Computed values

LaAgOS in P4/nmm, (100) surface, 12.3 Å film by DFT (PBEsol) -> electron affinity χ 2.73 eV
geikielite (MgTiO3), (11-20)-oriented surface, thickness t = 10.1 Å by LDA+U -> electron affinity χ 3.77 eV
Ta3N5 in Cmcm, (001) surface, 15.5 Å film by DFT-LDA -> electron affinity χ 4.02 eV
CrSiS3, nanosheet by WC (remark: not the ground state) -> electron affinity χ 4.96 eV
defect stannite ZnIn2Se4 in I-42m, (101) surface, 5.1 Å film by HSE06@PBE -> electron affinity χ 4.61 eV
trirutile-type Li2TiF6, (001)-oriented surface, thickness t = 18.1 Å by DFT (PBEsol) -> electron affinity χ 3.68 eV
BPS4 in #82, (100)-oriented surface, thickness t = 7.9 Å by DFT (PBEsol) -> electron affinity χ 3.53 eV
W2S3Se in #8, nanosheet, 1-layer-thick film by HSE06 hybrid DFT (remark: doubtful) -> electron affinity χ 3.26 eV
3R-MoS2 in #160, nanosheet, N = 3 layers by PBE+D3(BJ) (remark: doubtful) -> electron affinity χ 4.16 eV; vs measured: MoS2 (P63/mmc): electron affinity = 4 eV
aluminum tantalum oxide (AlTaO4) in #109, (110)-oriented surface, thickness t = 9.2 Å by r2SCAN meta-GGA -> electron affinity χ 4.75 eV
gallium aluminum nitride (GaAlN2) in #31, (100)-oriented surface, thickness t = 9.5 Å by DFT (PBE) -> electron affinity χ 3.54 eV
3C-SiC in F-43m, (110) surface, 4.7 Å film, hydrogen-capped by DFT (PBE) -> electron affinity χ 2.52 eV
Sn3S5Se in Cm, sheet, 2 layers by PBEsol+D3(BJ) (remark: doubtful) -> electron affinity χ 5.08 eV
Ga2PSb, film, in (11-20) orientation,, ≈8 Å thick, Sb → Bi substitution at the outermost Sb sites by DFT-LDA -> electron affinity χ 3.98 eV
Al2Si2O7, film, in (001) orientation,, slab thickness of about 9 Å, indexed in the ordered cell, Al atoms nearest the surface replaced with Ga by DFT-LDA -> electron affinity χ 3.10 eV
wurtzite GaN in #186, (10-10)-oriented surface, thickness t = 8.3 Å by DFT (PBE) -> electron affinity χ 3.82 eV; vs measured: electron affinity = 4.06 eV ((10-10) face, scanning tunnelling spectroscopy in vacuum)
wurtzite CdS in P63mc, (11-20) surface, 8.3 Å film by DFT (PBE) -> electron affinity χ 4.20 eV; vs measured: CdS (P63mc): electron affinity = 4.5 eV (approximate value)
W2MoS3Se3 in #8, nanosheet, 1-layer-thick film by r2SCAN+D3(BJ) (remark: doubtful) -> electron affinity χ 3.78 eV
CdZnSSe in #26, (010)-oriented surface, thickness t = 14.1 Å by DFT (PBEsol) -> electron affinity χ 4.28 eV
clinoenstatite-type MgGeO3, (001)-oriented surface, thickness t = 5.1 Å by DFT (PBE) -> electron affinity χ 3.37 eV
SnGeO4 in I-4m2, (100) surface, 3.9 Å film by r2SCAN meta-GGA -> electron affinity χ 5.13 eV
Ga2InP2As in #44, (010)-oriented surface, thickness t = 12.0 Å by DFT (PBE) -> electron affinity χ 4.38 eV
thallium vanadium oxide (TlVO3) in #57, (010)-oriented surface, thickness t = 21.9 Å by r2SCAN meta-GGA -> electron affinity χ 4.20 eV
c-Si, (001)-oriented surface, H-passivated thin film, t = 14.9 Å by DFT (PBEsol) -> electron affinity χ 4.02 eV